Calculated properties

monoclinic C$_4$H$_3$BrN$_2$ [No. 14] by rVV10 -> lattice parameter along the a axis 6.056 angstrom, unit-cell parameter b 12.61 angstrom, unit-cell edge length c 7.170 angstrom, mass density 2.186 g/cc, mean nearest-neighbour distance 1.255 angstrom, conventional-cell β 118.0 °; vs experiment: a = 6.137 Å (single crystal, 193 K, single-crystal X-ray diffraction, on the paper's own axes)
monoclinic AuAg$_4$CuSn$_4$ [No. 6], ε$_{biax}$ = +0.5% in the (100) plane by GGA-PBEsol -> lattice parameter along the a axis 5.873 angstrom, unit-cell parameter b 4.646 angstrom, unit-cell edge length c 7.636 angstrom, mass density 9.356 g/cc, mean nearest-neighbour distance 2.765 angstrom, minimum first-shell distance around Ag 2.679 angstrom
orthorhombic ReRu$_4$Co$_3$ [No. 35], P = 1.5 GPa by GGA-PBEsol -> lattice parameter along the a axis 5.238 angstrom, unit-cell parameter b 8.221 angstrom, unit-cell edge length c 4.556 angstrom, mass density 12.99 g/cc, mean nearest-neighbour distance 2.535 angstrom, mean Re-site bond distance (CN = 12) 2.599 angstrom
trigonal Mo$_3$VSe$_3$Te$_5$ [No. 156], P = 6 GPa by r2SCAN+rVV10 -> lattice parameter along the a axis 3.389 angstrom, unit-cell edge length c 25.83 angstrom, mass density 7.843 g/cc, mean nearest-neighbour distance 2.593 angstrom, minimum first-shell distance around Se 2.456 angstrom, maximum distance from Se to its first-shell neighbors 2.528 angstrom
trigonal Sn$_2$Ge$_3$C [No. 156] by r²SCAN -> lattice parameter along the a axis 3.967 angstrom, unit-cell edge length c 9.884 angstrom, mass density 5.761 g/cc, mean nearest-neighbour distance 2.296 angstrom
Pb₂SSeSn₂Te₂ [R3m] by GGA-PBEsol -> lattice parameter along the a axis 4.346 angstrom, unit-cell edge length c 42.49 angstrom, mass density 7.297 g/cc, mean nearest-neighbour distance 3.022 angstrom
monoclinic SnPt$_3$S$_8$ [No. 12], ε$_{biax}$ = +1.2% in the (100) plane by r2SCAN+rVV10 -> lattice parameter along the a axis 22.06 angstrom, unit-cell parameter b 3.621 angstrom, unit-cell edge length c 6.263 angstrom, mass density 6.643 g/cc, mean nearest-neighbour distance 2.416 angstrom, minimum first-shell distance around Pt 2.400 angstrom
BaSr2Ti3O9 [P-3m1], +1.6% uniaxial strain along [11-20] by r²SCAN -> lattice parameter along the a axis 5.584 angstrom, unit-cell edge length c 6.801 angstrom, mass density 5.374 g/cc, mean nearest-neighbour distance 2.130 angstrom, minimum first-shell distance around Ba 2.792 angstrom, maximum distance from Ba to its first-shell neighbors 2.833 angstrom
trigonal HfTi$_2$Te$_6$ [No. 162], ε$_{biax}$ = -2.4% in the (0001) plane by r2SCAN+D3(BJ) -> lattice parameter along the a axis 6.508 angstrom, unit-cell edge length c 6.738 angstrom, mass density 6.987 g/cc, mean nearest-neighbour distance 2.774 angstrom, minimum first-shell distance around Hf 2.829 angstrom, maximum distance from Hf to its first-shell neighbors 2.829 angstrom
monoclinic Y$_2$Cr$_2$C$_3$ [No. 12], ε$_{biax}$ = +1% in the (001) plane by r²SCAN -> lattice parameter along the a axis 10.48 angstrom, unit-cell parameter b 3.413 angstrom, unit-cell edge length c 5.499 angstrom, mass density 5.569 g/cc, mean nearest-neighbour distance 2.079 angstrom, minimum first-shell distance around C 1.894 angstrom
CuNi2AuIn2 [Cmmm] by r²SCAN -> lattice parameter along the a axis 5.324 angstrom, unit-cell parameter b 8.772 angstrom, unit-cell edge length c 4.382 angstrom, mass density 9.859 g/cc, mean nearest-neighbour distance 2.587 angstrom, minimum first-shell distance around Au 2.565 angstrom
triclinic C$_8$H$_{12}$Cl$_4$N$_4$O$_2$V$_2$ [No. 2], P = 0.5 GPa by r2SCAN+D3(BJ) -> lattice parameter along the a axis 6.561 angstrom, unit-cell parameter b 7.568 angstrom, unit-cell edge length c 8.546 angstrom, mass density 1.862 g/cc, mean nearest-neighbour distance 1.325 angstrom, minimum first-shell distance around Cl 2.339 angstrom; vs experiment: C8H12Cl4N4O2V2 (P-1): a = 7.024, b = 8.139, c = 8.712 Å (single crystal, 120 K, single-crystal X-ray diffraction, on the paper's own axes)
Li2Al2SeS3 [P1] by HSE06 -> lattice parameter along the a axis 5.612 angstrom, unit-cell parameter b 5.673 angstrom, unit-cell edge length c 6.491 angstrom, mass density 2.455 g/cc, mean nearest-neighbour distance 2.319 angstrom
monoclinic Na$_6$Si$_2$O$_7$ [No. 13], ε$_{biax}$ = +1% in the (001) plane by r²SCAN -> lattice parameter along the a axis 8.403 angstrom, unit-cell parameter b 5.280 angstrom, unit-cell edge length c 10.04 angstrom, mass density 2.619 g/cc, mean nearest-neighbour distance 1.875 angstrom, minimum first-shell distance around Na 2.202 angstrom
monoclinic SnBi$_4$S$_7$ [No. 8], [100] axis strained uniaxially by -4.5% by HSE06 -> lattice parameter along the a axis 13.20 angstrom, unit-cell parameter b 4.034 angstrom, unit-cell edge length c 12.06 angstrom, mass density 6.265 g/cc, mean nearest-neighbour distance 2.719 angstrom, minimum first-shell distance around S 2.607 angstrom
cubic Cs$_2$NaTiCl$_6$ [No. 225], P = 1.5 GPa by r²SCAN -> lattice parameter along the a axis 10.22 angstrom, mass density 3.421 g/cc, mean nearest-neighbour distance 2.683 angstrom, minimum first-shell distance around Ti 2.415 angstrom, maximum distance from Ti to its first-shell neighbors 2.415 angstrom, volume strain ε$_V$ -5.266 %; vs experiment: Cs2NaTiCl6 (Fm-3m) at ambient pressure: a = 10.394 Å (X-ray powder diffraction)
FeCo3 [P-6m2] by GGA-PBEsol -> lattice parameter along the a axis 2.461 angstrom, unit-cell edge length c 8.098 angstrom, mass density 9.091 g/cc, mean nearest-neighbour distance 2.447 angstrom
monoclinic Ga2S3 [Cc] by HSE06 -> lattice parameter along the a axis 11.27 angstrom, unit-cell parameter b 6.465 angstrom, unit-cell edge length c 7.049 angstrom, mass density 3.559 g/cc, mean nearest-neighbour distance 2.244 angstrom, conventional-cell β 121.1 °; vs experiment: a = 11.121, b = 6.409, c = 7.012 Å (powder, synchrotron X-ray diffraction, on the paper's own axes), density = 3.65 g/cm³ (298 K)
tetragonal TaMo$_2$B$_2$ [No. 127], ε$_{biax}$ = +1.6% in the (001) plane by r²SCAN -> lattice parameter along the a axis 6.188 angstrom, unit-cell edge length c 3.143 angstrom, mass density 10.88 g/cc, mean nearest-neighbour distance 2.232 angstrom, minimum first-shell distance around Mo 2.391 angstrom, maximum distance from Mo to its first-shell neighbors 2.456 angstrom
HgN₃O₆Tl [R3] by HSE06 -> lattice parameter along the a axis 7.840 angstrom, unit-cell edge length c 9.463 angstrom, mass density 5.371 g/cc, mean nearest-neighbour distance 1.516 angstrom; vs experiment: a = 7.73 Å (powder X-ray diffraction)
MoSe2 [P-6m2], at 1 GPa by HSE06+D3 -> lattice parameter along the a axis 3.252 angstrom, unit-cell edge length c 19.83 angstrom, mass density 6.966 g/cc, mean nearest-neighbour distance 2.502 angstrom, minimum first-shell distance around Mo 2.502 angstrom, maximum distance from Mo to its first-shell neighbors 2.502 angstrom; vs experiment: MoSe2 (hexagonal, P63/mmc) at ambient pressure: density = 6.9 g/cm³ (298 K)
orthorhombic Ta$_2$O$_5$ [No. 65], optimized from a Cmmm geometry by GGA-PBEsol -> lattice parameter along the a axis 3.845 angstrom, unit-cell parameter b 13.02 angstrom, unit-cell edge length c 3.865 angstrom, mass density 7.585 g/cc, mean nearest-neighbour distance 1.936 angstrom, closest interatomic contact involving tantalum 1.903 angstrom; vs experiment: Ta2O5 (phase not stated): density = 8.2 g/cm³ (given as specific gravity)
monoclinic In$_2$AlTeSe$_2$ [No. 8], ε$_{biax}$ = -2% in the (001) plane by HSE06+D3 -> lattice parameter along the a axis 20.54 angstrom, unit-cell parameter b 3.945 angstrom, unit-cell edge length c 9.112 angstrom, mass density 5.052 g/cc, mean nearest-neighbour distance 2.594 angstrom, minimum first-shell distance around In 2.599 angstrom
SnC [P3m1] by GGA-PBEsol -> lattice parameter along the a axis 3.557 angstrom, unit-cell edge length c 14.54 angstrom, mass density 6.814 g/cc, mean nearest-neighbour distance 2.178 angstrom, closest interatomic contact involving tin 2.177 angstrom